Simulation summary

formula  symmetry  case  method  result  lab value
HfSnSi2O8  I-4m2  -  MACE-MPA-0 (machine-learned potential)  VRH shear modulus G 90.90 GPa; E_Hill 237.6 GPa; elastic stiffness constant C11 361.5 GPa; elastic stiffness constant C12 69.30 GPa; elastic stiffness constant C13 143.5 GPa; elastic stiffness constant C33 444.5 GPa  -
FeF2  P42/mnm  -  MACE-MPA-0 (machine-learned potential)  VRH shear modulus G 27.58 GPa; E_Hill 76.01 GPa  -
HfZr2CN2  P3m1  -  MACE-MPA-0 (machine-learned potential)  VRH shear modulus G 162.2 GPa; E_Hill 402.6 GPa; elastic stiffness constant C11 472.5 GPa; elastic stiffness constant C12 149.2 GPa; elastic stiffness constant C13 163.9 GPa; elastic stiffness constant C33 436.9 GPa  -
YScLa2O6  P-3m1  -  MACE-MPA-0 (machine-learned potential)  VRH shear modulus G 21.34 GPa; E_Hill 60.06 GPa; elastic stiffness constant C11 168.0 GPa; elastic stiffness constant C12 151.4 GPa; elastic stiffness constant C13 64.73 GPa; elastic stiffness constant C33 126.7 GPa  -
GeTi2O6  C222  -  rigid-ion Morse (force field)  VRH shear modulus G 18.61 GPa; E_Hill 52.49 GPa; polycrystalline Poisson's ratio ν (Hill average) 0.410; speed of sound (longitudinal, polycrystalline) 6.814 km s⁻¹; S-wave velocity of the polycrystalline material 2.655 km s⁻¹; ΘD (elastic) 338.9 K  -
Cu3TaAs2I2  Cc  -  PET-OMat-S (machine-learned potential)  VRH shear modulus G 16.14 GPa; E_Hill 39.64 GPa; highest Gamma-point phonon wavenumber of the calculated cell 270.1 cm^-1; relative energy E_rel (reference: Cmm2 ordering) 3.965 meV/atom; polycrystalline Poisson's ratio ν (Hill average) 0.228; speed of sound (longitudinal, polycrystalline) 2.689 km s⁻¹  -
wurtzite BeS  P63mc  -  PBE+D2  VRH shear modulus G 68.19 GPa; E_Hill 166.3 GPa; elastic stiffness constant C11 196.0 GPa; elastic stiffness constant C12 58.12 GPa; elastic stiffness constant C13 37.94 GPa  -
cubic perovskite YAlO3  Pm-3m  -  PBE  VRH shear modulus G 137.7 GPa; E_Hill 336.4 GPa; energy difference ΔE with respect to the R-3c phase 104.0 meV/atom  -
Na2TiWO6  R3  -  PET-OMAD-S (machine-learned potential)  VRH shear modulus G 48.56 GPa; E_Hill 128.0 GPa; elastic stiffness constant C11 220.9 GPa; elastic stiffness constant C12 81.48 GPa; elastic stiffness constant C13 62.89 GPa; elastic stiffness constant C33 201.3 GPa  -
magnesium tin nitride  P-4m2  -  PBE  VRH shear modulus G 61.45 GPa; E_Hill 158.2 GPa; elastic stiffness constant C11 247.3 GPa; elastic stiffness constant C12 34.70 GPa; elastic stiffness constant C13 96.37 GPa  -
HfW5CN5  P3m1  -  MACE-MPA-0 (machine-learned potential)  VRH shear modulus G 170.6 GPa; E_Hill 448.8 GPa; elastic stiffness constant C11 597.9 GPa; elastic stiffness constant C12 309.8 GPa; elastic stiffness constant C13 265.5 GPa; elastic stiffness constant C33 778.8 GPa  -
Al2Ni  Fm-3m  -  MACE-MPA-0 (machine-learned potential)  VRH shear modulus G 51.58 GPa; E_Hill 133.5 GPa; elastic stiffness constant C11 171.6 GPa; elastic stiffness constant C12 76.06 GPa; elastic stiffness constant C44 54.30 GPa; polycrystalline Poisson's ratio ν (Hill average) 0.294  -
MoWAl  I4mm  -  PET-OMat-S (machine-learned potential)  VRH shear modulus G 80.10 GPa; E_Hill 210.8 GPa; elastic stiffness constant C11 279.6 GPa; elastic stiffness constant C12 155.7 GPa; elastic stiffness constant C13 149.5 GPa; elastic stiffness constant C33 251.0 GPa  -
InGaNAs  P3m1  -  MACE-MPA-0 (machine-learned potential)  VRH shear modulus G 26.58 GPa; E_Hill 71.48 GPa; elastic stiffness constant C11 106.4 GPa; elastic stiffness constant C12 60.22 GPa; elastic stiffness constant C13 55.03 GPa; elastic stiffness constant C33 142.0 GPa  -
Na2MgF4  I4/mmm  -  PET-MAD-S 1.6 (machine-learned potential)  VRH shear modulus G 34.86 GPa; E_Hill 88.01 GPa; elastic stiffness constant C11 132.6 GPa; elastic stiffness constant C12 22.73 GPa; elastic stiffness constant C13 32.21 GPa; elastic stiffness constant C33 116.0 GPa  -
zincblende indium antimonide  F-43m  -  PET-OMat-S (machine-learned potential)  VRH shear modulus G 16.09 GPa; E_Hill 42.27 GPa; elastic stiffness constant C11 50.11 GPa; elastic stiffness constant C12 31.66 GPa; elastic stiffness constant C44 23.34 GPa; polycrystalline Poisson's ratio ν (Hill average) 0.314  shear modulus 22.1 GPa (isotropic average of measured elastic constants), Young's modulus 61.9 GPa (zincblende, isotropic polycrystal average), C11 66.69 GPa (single crystal, 300 K), C12 36.7 GPa (zincblende, 298 K), C44 30.2 GPa (cubic ZnS structure), Poisson's ratio 0.298 (isotropic average of measured elastic constants)
tin monoxide  P4/nmm  lattice parameters set to PbO values  LDA  VRH shear modulus G 19.27 GPa; E_Hill 44.06 GPa; elastic stiffness constant C11 64.88 GPa; elastic stiffness constant C12 48.86 GPa; elastic stiffness constant C13 2.95 GPa  -
AuPd  P4/mmm  lattice parameters set to AuCu values  MACE-MPA-0 (machine-learned potential)  VRH shear modulus G 52.05 GPa; E_Hill 146.1 GPa; elastic stiffness constant C11 285.8 GPa; elastic stiffness constant C12 218.9 GPa; elastic stiffness constant C13 271.9 GPa; elastic stiffness constant C33 313.9 GPa  -
rocksalt lead telluride  Fm-3m  -  PET-OMat-S (machine-learned potential)  VRH shear modulus G 17.62 GPa; E_Hill 45.64 GPa; polycrystalline Poisson's ratio ν (Hill average) 0.295; speed of sound (longitudinal, polycrystalline) 2.781 km s⁻¹; S-wave velocity of the polycrystalline material 1.500 km s⁻¹; ΘD (elastic) 151.7 K  shear modulus 22.6 GPa, Young's modulus 56 GPa (cubic, polycrystal, 293 K), Poisson's ratio 0.26, longitudinal speed of sound 2900 m/s (NaCl type), transverse speed of sound 1610 m/s (300 K, ultrasonic pulse-echo), Debye temperature 125 K (cubic, single crystal)
Mn2PtNi5  P4/mmm  -  PET-OMat-S (machine-learned potential)  VRH shear modulus G 91.53 GPa; E_Hill 232.1 GPa; elastic stiffness constant C11 241.9 GPa; elastic stiffness constant C12 129.0 GPa; elastic stiffness constant C13 131.6 GPa; elastic stiffness constant C33 234.0 GPa  -
Fe3Mn  R-3m  -  MACE-MPA-0 (machine-learned potential)  VRH shear modulus G 77.17 GPa; E_Hill 192.8 GPa; elastic stiffness constant C11 258.5 GPa; elastic stiffness constant C12 65.42 GPa; elastic stiffness constant C13 47.23 GPa; elastic stiffness constant C33 318.8 GPa  -
CuAu-ordered Ga2PAs  P-4m2  -  PBEsol  VRH shear modulus G 47.99 GPa; E_Hill 119.2 GPa; elastic stiffness constant C11 150.1 GPa; elastic stiffness constant C12 26.59 GPa; elastic stiffness constant C13 54.31 GPa  -
Ca2SbF  P4/mmm  -  SevenNet-0 (machine-learned potential)  VRH shear modulus G 19.78 GPa; E_Hill 51.47 GPa; elastic stiffness constant C11 65.06 GPa; elastic stiffness constant C12 41.26 GPa; elastic stiffness constant C13 24.90 GPa; elastic stiffness constant C33 76.20 GPa  -
ScTaC2  R-3m  -  SevenNet-0 (machine-learned potential)  VRH shear modulus G 122.1 GPa; E_Hill 313.5 GPa; elastic stiffness constant C11 394.5 GPa; elastic stiffness constant C12 154.3 GPa; elastic stiffness constant C13 178.6 GPa; elastic stiffness constant C33 368.2 GPa  -
HfCrAlC  P63mc  -  PET-OMat-S (machine-learned potential)  VRH shear modulus G 104.6 GPa; E_Hill 252.0 GPa; elastic stiffness constant C11 267.7 GPa; elastic stiffness constant C12 69.54 GPa; elastic stiffness constant C13 84.12 GPa; elastic stiffness constant C33 270.2 GPa  -
YTaO4  Pbcn  -  MACE-MPA-0 (machine-learned potential)  VRH shear modulus G 78.70 GPa; E_Hill 204.4 GPa; polycrystalline Poisson's ratio ν (Hill average) 0.298; speed of sound (longitudinal, polycrystalline) 6.229 km s⁻¹; S-wave velocity of the polycrystalline material 3.339 km s⁻¹; ΘD (elastic) 471.1 K  YTaO4 (P2/c): Young's modulus 182 GPa (film, nanoindentation)
KInBr2  P-3m1  -  PET-MAD-S 1.6 (machine-learned potential)  VRH shear modulus G 7.41 GPa; E_Hill 19.45 GPa; elastic stiffness constant C11 22.95 GPa; elastic stiffness constant C12 13.28 GPa; elastic stiffness constant C13 13.26 GPa; elastic stiffness constant C33 30.57 GPa  -
orthorhombic calcium chloride  Pnnm  -  PBEsol  VRH shear modulus G 12.43 GPa; E_Hill 31.38 GPa; polycrystalline Poisson's ratio ν (Hill average) 0.262; speed of sound (longitudinal, polycrystalline) 4.138 km s⁻¹; S-wave velocity of the polycrystalline material 2.350 km s⁻¹  -
Ba2ZrSnO6  P4/mmm  -  rigid-ion Morse (force field)  VRH shear modulus G 97.82 GPa; E_Hill 245.3 GPa; elastic stiffness constant C11 293.0 GPa; elastic stiffness constant C12 112.7 GPa; elastic stiffness constant C13 89.95 GPa; elastic stiffness constant C33 324.4 GPa  -
Fe4Ni  Fmmm  -  PET-OMat-S (machine-learned potential)  VRH shear modulus G 58.93 GPa; E_Hill 156.4 GPa; polycrystalline Poisson's ratio ν (Hill average) 0.327; speed of sound (longitudinal, polycrystalline) 5.284 km s⁻¹; S-wave velocity of the polycrystalline material 2.680 km s⁻¹; ΘD (elastic) 397.1 K  -
Cu2TaNbS6  Pmc21  -  PET-OMAD-S (machine-learned potential)  VRH shear modulus G 24.58 GPa; E_Hill 63.11 GPa  -
cesium tellurium chloride  Fm-3m  -  LDA  VRH shear modulus G 9.87 GPa; E_Hill 25.36 GPa; elastic stiffness constant C11 29.24 GPa; elastic stiffness constant C12 14.87 GPa; elastic stiffness constant C44 12.21 GPa  -